DFT results

CdAl3PbAs5 in R3m, rhombohedral was studied in r2SCAN, where its mass density equals 5.02 g/cm3, its energy relative to competing phases equals 164 meV/atom and its atomisation energy per atom equals 3.17 eV per atom. Within r²SCAN+rVV10, the Ga3Te2S(010) surface in Cm, monoclinic is found to have a surface energy of 0.7 J/m2. A dilute Mn solute in C40 NbSi2 in P6222 was studied in r2SCAN, where its enthalpy of solution of Mn substituting for Nb equals 0.18 eV, its heat of solution of manganese on the niobium sublattice at the solubility limit equals 0.89 eV, its Mn_Nb defect relaxation volume ΔV_rel equals -5.3 Å^3 and its solute–vacancy binding energy of Mn substituting for Nb equals 0.43 eV. Interstitial H in LaMgNi4 in F-43m was studied in r2SCAN, where its E_b of one added H atom equals 0.40 eV, its partial atomic volume of a single added H atom equals 4.5 Å^3 and its change in total magnetization of the cell upon insertion of one H atom equals -0.58 μB. the HoErTaB6(10-12) surface in P6mm, hexagonal was studied in r²SCAN+rVV10, where its surface energy equals 3.0 J/m2. Zn5BeGa2Al10O24 in C2 was studied in a search for surface states (r²SCAN), where its computed combined extension of occupied and unoccupied surface states into the gap equals 0.65 eV, its computed energy by which filled surface states extend into the bandgap equals 0.46 eV and its computed energy depth to which empty surface states extend into the bandgap equals 0.19 eV. the Cs3Sc8Th3Se16(0001) surface in P3m1, trigonal was studied in PBEsol, where its surface energy equals 0.3 J/m2. Within r²SCAN+U, LaNiO3 in R-3c is found to have a magnetic moment per atom of 0.2 μB/atom. Within r2SCAN, Y2Ti(AsF6)4F6 in C2/m, monoclinic is found to have a mass density of 3.63 g/cm3 and an atomisation energy per atom of 4.27 eV per atom. Within HSE06, Hf2TiO3N2 in Cmc21 is found to have a computed direct gap E_g^dir of 3.65 eV. CsCuThSe2S in Cmcm was studied in r2SCAN, where its bulk modulus B equals 32 GPa. Hf18Ge10O in Fmm2, orthorhombic (spin-unpolarized) was studied in r2SCAN, where its mass density equals 12.11 g/cm3, its atomisation energy per atom equals 6.22 eV per atom and its density of states at the Fermi level equals 0.581 per eV per atom. The (101) surface of K6SeS2 in Immm was studied in r2SCAN, where its surface energy equals 0.2 J/m2. Co4SiSb2 in P63/mmc, hexagonal was studied in r2SCAN, where its maximum local magnetic moment equals 1.53 μB, its μ_0M equals 0.00 T, its Fermi-level spin polarization magnitude equals 0.00 % and its magnetic energy difference ΔE = E_other − E_FM (lowest-energy other order) equals -15 meV per magnetic atom. The (212) surface of ScVRu2 in P4/mmm was studied in r2SCAN, where its work function equals 3.6 eV. Ni7Ga16CrS32 in C2/m, monoclinic was studied in r²SCAN+rVV10 (remark: the magnetic order is undecided), where its magnetic moment per atom equals 0.0 μB/atom. ZnCN2 in P4122, tetragonal was studied in HSE06, where its computed direct gap E_g^dir equals 4.40 eV. Within r2SCAN, RbErS2 in R-3m is found to have a shear modulus μ of 31 GPa and a Young's modulus (Y) of 76 GPa. NaSi2(AsO4)3 in R-3, rhombohedral was studied in r²SCAN+rVV10, where its bulk modulus B equals 90 GPa. Within r2SCAN, the AgAu2(01-11) surface in P-3m1, trigonal is found to have a surface energy of 0.9 J/m2. the ScHf3C4(001) surface in P2/m, monoclinic was studied in r2SCAN, where its work function equals 4.5 eV. Within r2SCAN, Gd2Si2O7 in C2/m is found to have a volume of 13 Å³ per atom. Experimentally, Gd2Si2O7 (P-1) has a volume of 12.29 Å³/atom (diffraction). Sc30Si19 in P-31m, trigonal was studied in r2SCAN, where its mass density equals 3.26 g/cm3, its energy relative to competing phases equals 29 meV/atom, its atomisation energy per atom equals 5.06 eV per atom and its density of states at the Fermi level equals 0.61 per eV per atom. Within r²SCAN+rVV10, La2Bi3RhTe9 in P31m, trigonal is found to have a magnetic moment per atom of 0.0 μB/atom. Within r2SCAN, the AuScO2(10-10) surface in P63/mmc, hexagonal is found to have an IP of 5.2 eV. The (0001) surface of AgHf8C4Br8 in P-3m1 was studied in the study of adsorption in HSE06+D4 (starting from r²SCAN's structures), where its E_ads(H) from HSE06+D4 equals -0.52 eV, its OH adsorption energy (HSE06+D4) equals -0.01 eV and its hydrogen adsorption energy minus OH adsorption energy from HSE06 with the D4 dispersion correction equals -0.51 eV. Within r2SCAN, MgO in P63/mmc, hexagonal is found to have a volume of 9 Å³ per atom. As measured, MgO (Fm-3m) has a volume of 9.34 Å³/atom (diffraction). Al3O4(OH) in Cc, monoclinic was studied in r2SCAN, where its computed E_gap equals 6.9 eV. Sr8Ca7CrO16 in P-1, triclinic was studied in r2SCAN, where its E_f equals -2.9 eV per atom. Within HSE06, Ca3ZnO4 in P63mc, hexagonal is found to have a computed E_gap of 3.5 eV. Fe2AlB2 in I41/amd, tetragonal was studied in r2SCAN, where its computed E_gap equals 0.0 eV. Experimentally, Fe2AlB2 (Cmmm) has a band gap of 0 eV (metallic, no gap). Within r2SCAN, TlHfF7 in P21, monoclinic is found to have a volume of 15 Å³ per atom.